First-principles data

Sc₃HfZr₂Ir₆ in C2/m / PET-MAD-S 1.6 (machine-learned potential) / enthalpy of formation: -1.04 eV/atom
ZrTiPt in P4/nmm / PBEsol / enthalpy of formation: -0.70 eV/atom
K₃MgZnBiO₆ in C2 / rev-vdW-DF2 (remark: doubtful: it includes the strain energy of another functional's geometry) / enthalpy of formation: -1.71 eV/atom
ZrMo3N2 in Amm2 / HSE06 / enthalpy of formation: -0.50 eV/atom
NiWF₆ in R3̄ / WC / enthalpy of formation: -2.09 eV/atom
KScC2O6 in R-3 / AM05 (remark: doubtful: it includes the strain energy of another functional's geometry) / enthalpy of formation: -2.13 eV/atom
NaNCO in R3m / LAK / enthalpy of formation: -1.13 eV/atom; vs lab value: formation enthalpy = -405 kJ/mol (298.15 K, critically evaluated thermochemical data)
NaCd₂GaSe₃S in Cm / r2SCAN / enthalpy of formation: -0.90 eV/atom
ordered Ta₀.₅Nb₀.₅W₂ in P3̄m1 / BLYP / enthalpy of formation: -0.07 eV/atom
ordered Mg₀.₄Zn₀.₆Te in I4̄m2 / LDA / enthalpy of formation: -0.46 eV/atom
TiHf₂NbC₄ in Pmm2 / r2SCAN / enthalpy of formation: -1.00 eV/atom
LaMoN₃ in Ama2 / PET-MAD-S 1.6 (machine-learned potential) / enthalpy of formation: -1.11 eV/atom
La₅YO₉ in P31m / WC (remark: doubtful: it includes the strain energy of another functional's geometry) / enthalpy of formation: -3.67 eV/atom
Ti₂GaB₆ in R3̄m / HSE06 / enthalpy of formation: -0.54 eV/atom
Rh₃Ag₂Sb in P3̄m1 / vdW-DF-cx (remark: doubtful: it includes the strain energy of another functional's geometry) / enthalpy of formation: -0.04 eV/atom
Ga4AlAs3N2 in C2 / HSE06 (remark: doubtful: it includes the strain energy of another functional's geometry) / enthalpy of formation: -0.41 eV/atom
Cs2Sn2Br4ClI in Amm2 / r2SCAN / enthalpy of formation: -1.45 eV/atom
Hg₂AtBr₃ in Cm / rVV10 / enthalpy of formation: -0.59 eV/atom
Sn4Se3S3 in P2/m / r2SCAN+D3(BJ) / enthalpy of formation: -0.47 eV/atom
BaRuNiAs₂ in I4̄m2 / r2SCAN / enthalpy of formation: -0.75 eV/atom
ZnZr in P4/nmm / SCAN+rVV10 (remark: doubtful: it includes the strain energy of another functional's geometry) / enthalpy of formation: -0.20 eV/atom
BaWF₆ in Fm3̄m / LDA / enthalpy of formation: -3.15 eV/atom
NaLa2TaO6 in P21/c / PBEsol / enthalpy of formation: -3.13 eV/atom
NaAlI4 in I-4 / SG4 (remark: doubtful: it relaxed to a cell whose proportions differ from the given one's by over 8%) / enthalpy of formation: -0.96 eV/atom